Computed values

GeSi3 (space group R3m, rhombohedral), under an applied pressure of 1 GPa; GFN1-xTB (tight binding) (remark: without LO-TO splitting); highest phonon wavenumber at q = 0 (without LO–TO splitting) 453 1/cm; vs experiment: Si0.75Ge0.25 (diamond-type random alloy, Fd-3m): highest zone-centre phonon 502 cm⁻¹ (film, 300 K, Raman scattering)
In2PSb (space group R3m, rhombohedral); revPBE+D3(BJ) (remark: without LO-TO splitting); highest phonon wavenumber at q = 0 (without LO–TO splitting) 299 1/cm
HfBaN2 (space group R3m, rhombohedral), +2.4% equibiaxial strain in (0001), other strain components zero; GGA-PBEsol (remark: without LO-TO splitting); highest phonon wavenumber at q = 0 (without LO–TO splitting) 779 1/cm
WZ indium phosphide, -2% isotropic strain within the (0001) plane; Vashishta (force field) (remark: without LO-TO splitting); highest phonon wavenumber at q = 0 (without LO–TO splitting) 367 1/cm; vs experiment: unstrained InP (zincblende, F-43m): highest zone-centre phonon 308.2 cm⁻¹ (4.2 K, quoted from earlier work)
rocksalt scandium bismuthide; GGA-PBEsol (remark: without LO-TO splitting); highest phonon wavenumber at q = 0 (without LO–TO splitting) 194 1/cm
GaNiRuTi (space group P4mm, tetragonal); PET-OMat-S (machine-learned potential) (remark: without LO-TO splitting); highest phonon wavenumber at q = 0 (without LO–TO splitting) 318 1/cm
BeInN (space group Cmce, orthorhombic); GGA-PBEsol (remark: without LO-TO splitting); highest phonon wavenumber at q = 0 (without LO–TO splitting) 1038 1/cm
Ga2AsCl (space group Pmn2_1, orthorhombic), +2% isotropic strain within the (001) plane; r2SCAN meta-GGA (remark: without LO-TO splitting); highest phonon wavenumber at q = 0 (without LO–TO splitting) 300 1/cm